Pd (Fm-3m); GFN1-xTB (tight binding); Hill shear modulus 12.95 GPa; E_Hill 37.76 GPa; C11 154.9 GPa; C12 147.1 GPa; C44 27.09 GPa; Poisson's ratio νH in the Hill approximation 0.458; vs experiment: shear modulus 48.3 GPa, Young's modulus 113 GPa (polycrystal, 291 K, cast, static or longitudinal vibrations), C11 227.1 GPa (cubic, single crystal), C12 175.2 GPa (280 K), C44 71.7 GPa (single crystal, 300 K, adiabatic), Poisson's ratio 0.38
S6 Se2 V1 W3 (Imm2); rev-vdW-DF2; enthalpy of formation -0.91 eV atom⁻¹
ordered Sn₀.₄Ge₀.₂Si₀.₄ (R3m); PET-MAD-S 1.6 (machine-learned potential); Hill shear modulus 29.87 GPa; E_Hill 76.69 GPa; C11 102.5 GPa; C12 39.76 GPa; C13 33.49 GPa; C33 113.0 GPa
Ga2PAs (F-43m); HSE06; computed bandgap energy 1.86 eV; vs experiment: Ga2PAs (alloy, F-43m): band gap 2.0 eV (300 K)
B20 cobalt monogermanide (P2₁3); LDA; atomic volume 11.6 Å3/atom
MoBiBr (P-6m2); TPSS (remark: doubtful: it includes the strain energy of another functional's geometry); enthalpy of formation 0.23 eV atom⁻¹
Cr1 Ni3 (I4/mmm); PBEsol (remark: not the ground state); atomic volume 10.5 Å3/atom
hexagonal lanthanum oxysulphide (P3̄m1); HSE06@PBE; computed minimum direct energy gap 4.797 eV
Cu2 Ga1 In1 O4 (P3̄m1), -2.4% biaxial strain in the (0001) plane; PBE; a-axis lattice constant 3.115 angstrom; c-axis length 11.82 angstrom; mass density 6.283 g/cm^3; mean nearest-neighbour distance 1.924 angstrom; shortest O–neighbor distance in the first coordination shell 1.863 angstrom; first-shell O bond distance (max.) 2.052 angstrom
SnHgSeTe (Pmm2), -3% uniaxial strain along [001], other dimensions held; SCAN; density of states within about 0.2 eV of the Fermi energy 0.212 states/eV per atom; avg. Fermi velocity vF 7.338 10⁵ m/s
ordered AlSb₀.₇₅P₀.₂₅ (P4̄3m); WC; hole effective mass (harmonic mean over directions) 0.192 m_e
W2MoS6, sheet; PBE; computed bandgap energy 1.72 eV
Pd1 Pt1 Ru2 Si4 (Pm); MACE-MPA-0 (machine-learned potential) (remark: without LO-TO splitting); maximum zone-center phonon frequency (no LO-TO splitting) 375 cm⁻¹
InGa3Te4 (P3m1); PBE+D3(BJ); atomic volume 31.0 Å3/atom
rock salt strontium monoselenide (Fm3̄m), +2.4% uniaxial strain along [001], other dimensions held; PBEsol; mean nearest-neighbour distance 3.098 angstrom; shortest Sr–neighbor distance in the first coordination shell 3.098 angstrom; first-shell Sr bond distance (max.) 3.172 angstrom
B2 N1 P1 (R3m), +0.8% biaxial strain in the (11-20) plane; PBEsol; ε⊥ (normal to the (112̄0) plane) -0.324 %